Computed values

delafossite AlCuO$_{2}$ (R$\bar{3}$m) by DFT (r2SCAN) → minimum Grüneisen parameter of zone-center modes above 50 cm⁻¹ -0.45, −∂ln ω/∂ln V of the highest-frequency phonon at Γ 1.09, pressure derivative of the highest zone-centre vibrational frequency 4.62 cm⁻¹ per GPa, highest zone-centre vibrational wavenumber excluding the longitudinal-optical (LO) shift 773 cm^-1, pressure shift rate dν/dP of the highest-wavenumber Raman band 4.62 cm⁻¹ per GPa, bulk modulus under hydrostatic pressure 182 GPa; vs experimental value: highest zone-centre phonon 767.2 cm⁻¹ (rhombohedral delafossite, Raman spectroscopy)